We ran r²SCAN on CsRbSn2O3 (R-3m) and found that its lowest zone-centre optic mode frequency (negative when imaginary) is 49.17 1/cm, its ε_∞ (isotropic average) is 4.330 and its n_avg (long-wavelength limit, mean over directions) is 2.081.
We ran PET-OMat-S (machine-learned potential) on rhombohedral ordered PbS₀.₈Te₀.₂ (R3̄m, rhombohedral) and found that its lowest zone-centre optic mode frequency (negative when imaginary) is 19.29 1/cm.
We ran GGA-PBEsol on YCu2Si2 (I4/mmm) and found that its lowest zone-centre optic mode frequency (negative when imaginary) is 119.9 1/cm.
We ran PET-OMat-S (machine-learned potential) on monoclinic Ag₂CuSiSSe₃ (Cm, monoclinic) and found that its lowest zone-centre optic mode frequency (negative when imaginary) is 40.89 1/cm.
We ran MACE-MPA-0 (machine-learned potential) on ZrCuAuZn (F-43m) and found that its lowest zone-centre optic mode frequency (negative when imaginary) is 95.13 1/cm.
We ran GGA-PBEsol on GaSb (+1.6% biaxial strain in the (111) plane) and found that its lowest zone-centre optic mode frequency (negative when imaginary) is 211.7 1/cm, its lattice thermal conductivity at 300 K, averaged over x, y and z is 28.46 W/m·K, its phonon thermal conductivity perpendicular to the c-axis at 300 K is 27.84 W/m·K, its phonon thermal conductivity along the c-axis at 300 K is 29.70 W/m·K and its average κ_L at 300 K (isotopically pure) is 29.13 W/m·K. When unstrained GaSb (F-43m) is measured, the thermal conductivity is 40 W/(m K) (300 K). When unstrained GaSb (zincblende, F-43m) is measured, the thermal conductivity is 33 W/(m K) (298 K).
When tetragonal In₂B₃N₅ (I4̄m2, tetragonal) is calculated with r²SCAN, the lowest zone-centre optic mode frequency (negative when imaginary) is 41.33 1/cm.
When tetragonal Hf₂MnFeRu₄ (I4/mmm, tetragonal) (on the lattice of Ta2MnFeRu4) is calculated with r²SCAN, the lowest zone-centre optic mode frequency (negative when imaginary) is 97.06 1/cm.